DFT results

crystal, symmetry, case, functional, volume [Å³ per atom], measured
Ag2AuCdSc4, "R-3m, rhombohedral", +3% uniaxial deformation along [0001], PET-OMat-S (machine-learned potential), 20.9, -
Al4NiRh, "Cmmm, orthorhombic", -, DFT (r2SCAN), 13.5, -
BaNi2Zn3, Cmcm, -, PET-OMat-S (machine-learned potential), 18.4, -
hcp Fe, "P63/mmc, hexagonal", +2% uniaxial deformation along [1-100], DFT-PBEsol, 9.9, "unstrained Fe (Im-3m): volume = 11.70 Å³/atom (8 K, diffraction)"
BaBi2O5Pd, "P4/mbm, tetragonal", -, SevenNet-0 (machine-learned potential), 15.5, -
C9H6CrO3, "P21/m, monoclinic", under 2 GPa, r²SCAN+D3(BJ), 9.6, "C9H6CrO3 (P21/m) at ambient pressure: volume = 11.10 Å³/atom (100 K, diffraction)"
Ru4Ta3Ti, "I4/mmm, tetragonal", -, r²SCAN+rVV10+SOC, 15.3, -
O, C2/m, at 6 GPa, rev-vdW-DF2, 9.6, -
AcMnO6Te, "P-31c, trigonal", -, BEEF-vdW, 14.6, -
Cu2GeTe4Zn, "Ama2, orthorhombic", -, DFT (r2SCAN), 27.2, -
Li6N8NbPb4Ta, "C2, monoclinic", -, PET-MAD-S 1.6 (machine-learned potential), 15.3, -
Ba2CuIrO6, "I4/m, tetragonal", -, DFT-PBEsol, 13.1, -
BeTe, "F-43m, cubic", "biaxial ε_∥ = -0.8%, (111) plane", hybrid DFT (HSE06), 22.0, -
BiFSrZn, "P4/nmm, tetragonal", -, r²SCAN+SOC, 22.8, -
VPt2S2Se4, P3m1, spins alternating (10-10) planes, r²SCAN+D3(BJ), 20.0, -
SrCaPb2Se4, Imma, -, DFT (r2SCAN), 29.3, -